DFT results

MAX-phase Zr2InN (uniaxial strain ε = +1% along [0001]) was studied in r²SCAN+SOC, where its electronic density of states near the Fermi level (within about 0.2 eV) equals 0.403 states/eV per atom, its strain energy E_s equals 0.946 meV/atom and its axial stress under uniaxial loading (tensile positive) equals 1.728 GPa.
Within rMS-RPBEl, monoclinic Se (space group C2/c) (+1% isotropic strain within the (001) plane) is found to have a computed direct band gap of 1.222 eV. When unstrained Se (P3221) is measured, the smallest direct gap is 1.95 eV (at an unstated temperature).
Within HSEsol, orthorhombic Ba2HgP2 (space group Cmc21) is found to have a computed direct band gap of 0.900 eV.
orthorhombic C2N2O2Se (space group Pnma) (external pressure of 1 GPa) was studied in PBE0-1/3, where its computed VBM–CBM gap equals 4.50 eV.